Calculated properties

Formula; Symmetry; System; Functional; Volume per atom [Å³ per atom]; lab value
lanthanum oxide (La4O3); I4/mmm, #139; -; DFT-r2SCAN; 19.8; -
chromium nickel carbide (Cr2Ni2C); R-3m, #166; -; DFT-PBEsol; 10.0; -
intermetallic Ti6MoCo5; Immm, #71; -; DFT-r2SCAN; 13.7; -
Li2AgAsSeS3; Cm; -1.2% biaxial strain in the (100) plane; MACE-MPA-0 (machine-learned potential); 22.2; -
CaCu2SiTe4; I-42m, #121; -; DFT (LDA); 28.0; -
Rb2O8IBr; I-4m2; at 5 GPa; PET-OMAD-S (machine-learned potential); 16.7; -
Ge5Si4C3; Pm; -; DFT-r2SCAN; 16.3; -
intermetallic FePt3Zn2; P4/mmm, #123; -; DFT-r2SCAN; 14.2; -
VNO2F6; Cmmm; at 1 GPa; PET-OMAD-S+D3(BJ) (machine-learned potential); 12.0; -
intermetallic MnFe3Ni12; P4/mmm, #123; -; DFT-PBEsol; 10.7; -
intermetallic Ca2Au2Cu3; C2/m, #12; -1.2% strain applied along the [001] axis; DFT-r2SCAN; 18.8; -
W2B (tungsten hemiboride); I4/mcm, #140; -2.25% strain applied along the [001] axis; DFT-HSE06; 12.1; unstrained W2B (I4/mcm): volume 12.26 Å³/atom (diffraction)